Simulation summary

When unstrained CdTe (F-43m) is measured, the shear modulus is 14 GPa (polycrystal, 298 K). When unstrained CdTe (cubic, F-43m) is measured, the Young's modulus is 36.52 GPa and the Debye temperature is 162 K (300 K). When unstrained CdTe (zincblende, F-43m) is measured, the C44 is 19.94 GPa (298 K) and the transverse speed of sound is 1.7 km/s (300 K). With PBE+D3, we obtain for sphalerite-type CdTe (fixed HgTe cell) a shear modulus (Hill average) of 12.88 GPa, a Young's modulus (Hill average) of 34.71 GPa, an elastic constant C44 of 18.16 GPa, a transverse speed of sound in a polycrystal of 1.527 km/s and an elastic Debye temperature of 154.6 K.

Calculations on Nd2CuS4 (space group I4/mmm, No. 139) with SevenNet-0 (machine-learned potential) yield a shear modulus (Hill average) of 23.78 GPa, a Young's modulus (Hill average) of 65.84 GPa, an elastic constant C11 of 172.3 GPa, an elastic constant C12 of 53.05 GPa, an elastic constant C13 of 60.90 GPa and an elastic constant C33 of 159.0 GPa.

Calculations on Ti3Sn (space group Pm-3m) with PET-MAD-S 1.6 (machine-learned potential) yield a shear modulus (Hill average) of 40.04 GPa, a Young's modulus (Hill average) of 106.4 GPa, an elastic constant C11 of 129.6 GPa, an elastic constant C12 of 90.95 GPa, an elastic constant C44 of 64.93 GPa and a Poisson's ratio (Hill average) of 0.329.

With MACE-MPA-0 (machine-learned potential), we obtain for Sn<sub>2</sub>CuAgNi<sub>4</sub> (space group R-3m) a shear modulus (Hill average) of 29.14 GPa, a Young's modulus (Hill average) of 81.78 GPa, an elastic constant C11 of 229.1 GPa, an elastic constant C12 of 112.1 GPa, an elastic constant C13 of 88.57 GPa and an elastic constant C33 of 229.0 GPa.

Calculations on CuCoNb (space group Imma) with PET-OMat-S (machine-learned potential) yield a shear modulus (Hill average) of 76.78 GPa and a Young's modulus (Hill average) of 201.5 GPa.

With PET-MAD-S 1.6 (machine-learned potential), we obtain for SnGeSeTe (space group P4/mmm) a shear modulus (Hill average) of 28.51 GPa, a Young's modulus (Hill average) of 71.06 GPa, an elastic constant C11 of 85.84 GPa, an elastic constant C12 of 48.19 GPa, an elastic constant C13 of 9.50 GPa and an elastic constant C33 of 114.1 GPa.

Calculations on SnInAu<sub>2</sub>Li<sub>4</sub> (space group R3m) with MACE-MPA-0 (machine-learned potential) yield a shear modulus (Hill average) of 23.52 GPa, a Young's modulus (Hill average) of 61.81 GPa, an elastic constant C11 of 101.7 GPa, an elastic constant C12 of 37.35 GPa, an elastic constant C13 of 26.51 GPa and an elastic constant C33 of 113.9 GPa.

Calculations on SnSi<sub>11</sub> (space group P-4m2) with PET-OMat-S (machine-learned potential) yield a shear modulus (Hill average) of 53.69 GPa, a Young's modulus (Hill average) of 131.8 GPa, an elastic constant C11 of 160.9 GPa, an elastic constant C12 of 28.29 GPa, an elastic constant C13 of 52.21 GPa and an elastic constant C33 of 137.3 GPa.

When MnTe (P63/mmc) is measured, the ordered moment is 4.62 μB (for Mn, at 2 K, by neutron diffraction, on a single crystal). When MnTe (F-43m) is measured, the Young's modulus is 34 GPa (film, nanoindentation on the). When MnTe (hexagonal, P63/mmc) is measured, the longitudinal speed of sound is 3.42 km/s (82 K, in 40 kOe magnetic field). Calculations on MnTe (space group P6<sub>3</sub>/mmc) with r2SCAN meta-GGA yield a shear modulus (Hill average) of 24.95 GPa, a Young's modulus (Hill average) of 64.66 GPa, a largest spin moment on one atom of 4.298 μB, a Poisson's ratio (Hill average) of 0.295 and a longitudinal speed of sound in a polycrystal of 3.726 km/s.

Calculations on Pt<sub>3</sub>S<sub>4</sub> (space group Fd-3m) with DFT (PBEsol) yield a shear modulus (Hill average) of 49.28 GPa, a Young's modulus (Hill average) of 133.0 GPa, an elastic constant C11 of 221.2 GPa, an elastic constant C12 of 110.5 GPa and an elastic constant C44 of 45.61 GPa.

With PET-OMat-S (machine-learned potential), we obtain for Pd3Al7 (space group Im-3m) a shear modulus (Hill average) of 41.29 GPa, a Young's modulus (Hill average) of 110.0 GPa, an elastic constant C11 of 183.2 GPa, an elastic constant C12 of 71.99 GPa, an elastic constant C44 of 33.78 GPa and a Poisson's ratio (Hill average) of 0.332.

With PET-OMat-S (machine-learned potential), we obtain for CrNbN<sub>2</sub> (space group P3m1) a shear modulus (Hill average) of 38.52 GPa, a Young's modulus (Hill average) of 108.5 GPa, an elastic constant C11 of 244.6 GPa, an elastic constant C12 of 167.2 GPa, an elastic constant C13 of 161.2 GPa and an elastic constant C33 of 308.2 GPa.